Simulation summary

Task: estimate the vdW-DF2 result for a (001)-oriented monoclinic Zn₂Ag₆Au surface in C2/m, #12 (9.5 Å film).
Answer: work function 4.8 eV

Task: estimate the HISS+SOC result for the (010) surface of Pb3TeO4I2 in Amm2 (11.4 Å film).
Answer: electron affinity 4.4 eV

Task: estimate the r²SCAN+SOC result for a (10-11)-oriented rhombohedral InZn₂Ba₄ surface in R-3m, #166 (14.6 Å film).
Answer: work function 2.3 eV

Task: estimate the hybrid DFT (HSE06) result for orthorhombic Rh₂USi₂ in Fmmm, #69.
Answer: density of states within about 0.4 eV of the Fermi level 0.327 states/eV per atom and largest spin moment on one atom 2.080 μB
As measured, Rh2USi2 (I4/mmm) has an ordered moment of 1.96 μB (powder, for U, 4.2 K, neutron diffraction).

Task: estimate the N12 result for a neutral vacancy on the rubidium sublattice (14-fold site) in tetragonal NaRb₅O₂Te in P4/mmm, #123 (36-atom cell).
Answer: calculated widest gap near the Fermi level 0.970 eV and calculated gap between filled and empty levels 0.000 eV

Task: estimate the MACE-MPA-0 (machine-learned potential) result for a bismuth substitutional on arsenic (site 2 of 2) in monoclinic In₇P₂As₂Sb₃ in Cm, #8 (1 in 6).
Answer: substitution energy 0.7 eV

Task: estimate the vdW-DF2 result for a tin substitutional on arsenic (4-fold site) in orthorhombic Ni₄Ca₂PAs₃ in C222, #21 (1 in 9).
Answer: density of states within about 0.4 eV of the Fermi level 0.666 states/eV per atom

Q: What does DFT (r2SCAN) give for a (110)-oriented cubic Ni₂ZrMg surface in Fm-3m, #225 (4.4 Å film)?
A: The calculated band gap is 0.0 eV.

Task: estimate the HISS+SOC result for a (101)-oriented tetragonal SnBa₄P surface in P4/mmm, #123 (13.7 Å film).
Answer: calculated band gap 0.0 eV

Task: estimate the AM05 result for monoclinic Zn₂CdBeS₄ in Cm, #8 (remark: doubtful: it includes the strain energy of another functional's geometry).
Answer: formation energy -0.7 eV per atom

Q: What does hybrid DFT (HSE06) give for a tellurium substitutional on selenium in monoclinic Mg₆S₅Se in C2/m, #12 (1 in 6)?
A: The lattice constant a is 6.440 Å, the lattice constant b is 11.15 Å, the lattice constant c is 6.434 Å, the mean distance from the doped site to its 6 nearest neighbours is 2.784 Å and the change in volume per atom is 0.884 %.

Task: estimate the TM result for tetragonal Al₄TaTi in I-4m2, #119.
Answer: density of states within about 0.4 eV of the Fermi level 0.492 states/eV per atom

Q: What does hybrid DFT (HSE06) give for a titanium substitutional on hafnium in hexagonal ZrHfN₂ in P-6m2, #187 (1 in 9)?
A: The density of states within about 0.4 eV of the Fermi level is 0.211 states/eV per atom.

Task: estimate the DFT (PBEsol) result for a (110)-oriented tetragonal W₅As₄ surface in I4/m, #87 (6.8 Å film).
Answer: work function 4.2 eV

Q: What does BEEF-vdW give for a tantalum substitutional on vanadium in α-TeVO₄ (1 in 8)?
A: The net spin moment of the cell is 8.001 μB and the largest spin moment on one atom is 1.743 μB.

Task: estimate the optB88-vdW result for Bi substituting for Ge (site 2 of 3) in IrGe4 in P3121 (1 in 24) (remark: doubtful: it includes the strain energy of another functional's geometry).
Answer: substitution energy 0.7 eV

Task: estimate the r²SCAN+SOC result for Ge substituting for C in LuB2C in Pbam (1 in 8) (remark: doubtful: it includes the strain energy of another functional's geometry).
Answer: substitution energy 3.9 eV

Task: estimate the r²SCAN+rVV10 result for a neutral vacancy on the calcium sublattice (11-fold site) in tetragonal Bi₈Ni₃Ca₄ in P-4m2, #115 (30-atom cell).
Answer: density of states within about 0.4 eV of the Fermi level 0.589 states/eV per atom

Q: What does DFT (r2SCAN) give for an oxygen substitutional on nitrogen (next to 5 Sc and 1 Ti) in orthorhombic TiSc₃N₄ in Cmmm, #65 (1 in 16)?
A: The density of states within about 0.4 eV of the Fermi level is 0.216 states/eV per atom.

Task: estimate the DFT (PBEsol) result for a (100)-oriented tetragonal RhMgSr₂O₆ surface in I4/m, #87 (5.5 Å film) (remark: not the ground state).
Answer: work function 5.4 eV

Task: estimate the AM05 result for a neutral vacancy on the zinc sublattice (site 3 of 3) in tetragonal Zn₁₁Ca in I4₁/amd, #141 (24-atom cell, Ca-rich) (remark: doubtful: it includes the strain energy of another functional's geometry).
Answer: formation energy 0.7 eV

Task: estimate the HISS result for a (100)-oriented tetragonal CuAg₂SbSe₄ surface in I-42m, #121 (8.6 Å film).
Answer: work function 5.5 eV

Q: What does r²SCAN+SOC give for a lanthanum substitutional on yttrium in monoclinic InRh₂Y₂ in C2/m, #12 (1 in 12) (remark: doubtful: it includes the strain energy of another functional's geometry)?
A: The substitution energy is 0.3 eV.

Task: estimate the optB86b-vdW result for La substituting for Sr in SrZn2Al6 in P4/mmm (1 in 4) (remark: doubtful: it includes the strain energy of another functional's geometry).
Answer: substitution energy -0.5 eV